DFT results

| Compound | Space group | System | Method | Remark | Result | lab value |
|---|---|---|---|---|---|---|
| Ag | Fm-3m, cubic | at 3 GPa | SCC-DFTB (tight binding) | - | volume 18.7 Å³/atom | Ag (Fm-3m) at ambient pressure: volume 16.87 Å³/atom (diffraction) |
| In4LiF5 | R-3m | - | SevenNet-0 (machine-learned potential) | - | lowest zone-center optical phonon frequency (negative if imaginary) -174.4 cm^-1 | - |
| delafossite CuScO2 | R-3m, rhombohedral | - | PBEsol | - | calculated minimum direct band gap 2.191 eV | optical gap 3.88 eV (3-layer polytype, powder, UV-vis absorption spectra) |
| CsCl-type TiRu | - | - | MACE-MPA-0 (machine-learned potential) | - | Hill-averaged shear modulus G_H 101.9 GPa; Hill Young's modulus E_H 266.7 GPa; C11 418.4 GPa; C12 138.4 GPa; C44 82.25 GPa | - |
| ordered Sn0.25Si0.75O2 | Fmm2, orthorhombic | at 2 GPa | WC | doubtful | m_h* (harmonic average over directions) 1.892 mₑ | - |
| Nb1 S4 W1 | P-6m2, hexagonal | with the lattice vectors of NbWSe4 | LAK | - | calculated band gap E_g 0.00 eV | - |
| N5 Nb4 V1 | R-3m, rhombohedral | - | PBE | - | DOS within ~0.2 eV of E_F 0.587 states/eV per atom | - |
| ordered Ba0.5Sr0.5Hf0.5Ti0.5O3 | F-43m, cubic | - | HSE06 | - | calculated band gap E_g 3.96 eV | - |
| ordered MgS0.625Se0.375 | P3m1, trigonal | - | PBEsol | - | volume 23.8 Å³/atom | - |
| O2 Ti1 | Pnma, orthorhombic | - | PET-OMAD-S (machine-learned potential) | - | Hill-averaged shear modulus G_H 25.47 GPa; Hill Young's modulus E_H 61.02 GPa; isotropic Poisson ratio (VRH) 0.198; polycrystalline longitudinal elastic wave velocity v_l 5.024 km s⁻¹; speed of sound (shear waves, polycrystal) 3.083 km s⁻¹; elastic Debye temperature θ_D 398.0 K | O2 Ti1 (phase not stated): shear modulus 112 GPa (298 K, isotropic average from single-crystal elastic constants), Young's modulus 280 GPa (typical, dense ceramic), longitudinal speed of sound 9.15 km/s (298 K), Debye temperature 758 K (approximate); O2 Ti1 (rutile, P42/mnm): Poisson's ratio 0.27 (ceramic, fully dense), transverse speed of sound 5.15 km/s (polycrystal) |
| Ag2 Al3 Co2 | Cm, monoclinic | - | PET-OMat-S (machine-learned potential) | - | volume 14.7 Å³/atom | - |
| Nb1 O4 Y1 | Cmmm, orthorhombic | - | mBJ | - | CBM effective mass 1.01 mₑ | - |
| rocksalt ZrN | - | - | PBE | - | DOS within ~0.2 eV of E_F 0.342 states/eV per atom; average electron speed at the Fermi level 9.959 10⁵ m/s | - |
| ZrVN2 | P4/mmm | - | MS2 | doubtful | volume 10.8 Å³/atom | - |
| B2 Co1 Hf1 | I-4m2, tetragonal | - | LDA | - | DOS within ~0.2 eV of E_F 0.695 states/eV per atom | - |
| Mn1 Ni6 Pt1 | P4/mmm, tetragonal | - | SevenNet-l3i5 (machine-learned potential) | - | lowest zone-center optical phonon frequency (negative if imaginary) 103.4 cm^-1 | - |